First-principles data

According to TPSS, AlBNSb [No. 156] has a density of states N(E) averaged over approximately E$_F$ ± 0.4 eV of 0.114 states/eV per atom.
According to DFT (PBEsol), BiNbTe4 [#74] has a ΔH$_f$ of -0.20 eV per atom.
According to DFT (PBEsol), the (110) surface plane of B2 FeCo [No. 221] (11.9 Å slab) has an avg. NN distance r$_{NN}$ of 2.402 Å, an extent of the slab's atomic coordinates along the surface normal of 10.02 Å and a closest atom–atom distance of 2.338 Å.
At the DFT (PBEsol) level, Sc3Ga2N5 [C2/m] shows a lattice constant a of 9.690 Å, a lattice constant b of 4.438 Å, a length of lattice vector c of 6.796 Å, a D$_{calc}$ of 5.402 g/cm3, an avg. NN distance r$_{NN}$ of 2.114 Å and a β (conventional cell) of 133.6 degrees.
According to vdW-DF-C09, a neutral Zn vacancy in wurtzite ZnO [P63mc] (36-atom cell) (remark: doubtful: the moment doesn't fit the electron count, so bands are partly filled on this k-mesh) has a total magnetic moment per cell of 1.824 μ_B and a largest atomic spin magnetic moment of 0.269 μ_B.
According to DFT (PBE), a substitutional N impurity at the O site (NO) (site 3 of 3) in Ir$_3$RuO$_8$ [No. 12] (x_N = 6.25%) has a density of states N(E) averaged over approximately E$_F$ ± 0.4 eV of 0.469 states/eV per atom.
At the MACE-MPA-0 (machine-learned potential) level, a neutral B self-interstitial (B$_{\mathrm{i}}$) in BaB$_2$S$_4$ [No. 9] (28-atom supercell, referenced to the pure elements) shows a ΔE$_f$ of 1.89 eV.
According to HSE06 hybrid DFT, MoSeTe [No. 187] has a calculated largest E$_g$ near the Fermi energy of 0.941 eV and a calculated E$_{LUMO}$ − E$_{HOMO}$ of 0.941 eV.
According to r2SCAN meta-GGA, a neutral H interstitial (H$_{\mathrm{i}}$) in Al$_4$N$_3$P [No. 215] (calculated in a cell of 64 atoms) has a maximum host-atom displacement of 0.845 Å.
As measured, Pd4Se (P-421c) has a = 5.23, c = 5.646 Å and a density of 10.74 g/cm³ (pycnometry). At the r2SCAN meta-GGA level, Pd$_4$Se [No. 114] shows a lattice constant a of 5.278 Å, a length of lattice vector c of 5.696 Å, a D$_{calc}$ of 10.56 g/cm3, an avg. NN distance r$_{NN}$ of 2.472 Å and a closest atom–atom distance of 2.472 Å.
At the HSE06 hybrid DFT level, Zn$_5$Mg$_2$O$_7$ [No. 160] shows a calculated largest E$_g$ near the Fermi energy of 2.745 eV and a calculated E$_{LUMO}$ − E$_{HOMO}$ of 2.745 eV.
According to PET-OMat-S (machine-learned potential), the (001) surface plane of fcc Li (12.9 Å slab) has a surface energy of 0.44 J m-2.
When Cu3SbS4 (I-42m) is measured, a = 5.38, c = 10.76 Å (famatinite). At the DFT (PBEsol) level, famatinite Cu$_3$SbS$_4$ [No. 121] shows a lattice constant a of 5.348 Å and a length of lattice vector c of 10.67 Å.
According to DFT (PBE), ZrTiH2 [Pmmm] has a density of states N(E) averaged over approximately E$_F$ ± 0.4 eV of 0.609 states/eV per atom.
At the DFT (PBE) level, a neutral vacancy on the Pt sublattice (VPt) in NiAs-type BiPt [No. 194] (calculated in a cell of 48 atoms) (remark: doubtful) shows a density of states N(E) averaged over approximately E$_F$ ± 0.4 eV of 0.565 states/eV per atom.
At the r2SCAN+D3(BJ) level, a substitutional Ga impurity at the Sn site (GaSn) in SnSi$_3$C$_4$ [No. 215] (on 1 of 8 sublattice sites) (remark: doubtful: the moment doesn't fit the electron count, so bands are partly filled on this k-mesh) shows a total magnetic moment per cell of 0.575 μ_B and a largest atomic spin magnetic moment of 0.030 μ_B.